First-principles data

We ran r2SCAN on GaZr2O4(AsO4) (I-4, tetragonal) and found that its volume per atom is 10.6 Å³/atom. We ran r2SCAN on Ir2NbGa (P4/nmm, tetragonal) and found that its volume per atom is 15.3 Å³/atom. When ZnSc3GaAl2O10 (C2/c, monoclinic) is calculated with r2SCAN, the volume per atom is 10.7 Å³/atom. We ran HSE06+D3 on PbI2 (Ibam, orthorhombic) and found that its volume per atom is 39.0 Å³/atom. As measured, PbI2 (R-3m) has a volume of 41.84 Å³/atom (diffraction). When ZrGeSi (Cmcm, orthorhombic) is calculated with r2SCAN, the volume per atom is 17.5 Å³/atom. When Sc2Ge3Br12 (P-31m, trigonal) is calculated with r²SCAN+rVV10, the volume per atom is 29.7 Å³/atom. We ran r²SCAN+rVV10 on InMoO2 (P2_1/m, monoclinic) and found that its volume per atom is 13.9 Å³/atom. When ilmenite-type MnSnO3 (R-3) is calculated with r²SCAN+U, the volume per atom is 12.1 Å³/atom. When MnSnO3 (R-3) is measured, the volume is 12.02 Å³/atom (diffraction). We ran PBEsol on Rb2MgAlGe2 (P-4m2, tetragonal) and found that its volume per atom is 28.4 Å³/atom. We ran r²SCAN+rVV10 on ZnIn2SnN4 (Pmn2_1, orthorhombic) and found that its volume per atom is 14.4 Å³/atom. We ran r²SCAN+rVV10 on PbSnNb2S4 (R-3m) and found that its volume per atom is 20.8 Å³/atom. When Cu14MgHg6In13BS35 (P1, triclinic) is calculated with r²SCANh, the volume per atom is 21.6 Å³/atom. When CsSeS (P-1, triclinic) is calculated with r²SCAN+rVV10, the volume per atom is 34.7 Å³/atom. When CuAlTe2 (Pna2_1, orthorhombic) is calculated with r2SCAN, the volume per atom is 27.4 Å³/atom. We ran r²SCAN+rVV10 on CsMgAlTe3 (C2/c, monoclinic) and found that its volume per atom is 37.4 Å³/atom. When Bi2W3O12 (Pca2_1, orthorhombic) is calculated with r2SCAN, the volume per atom is 13.6 Å³/atom.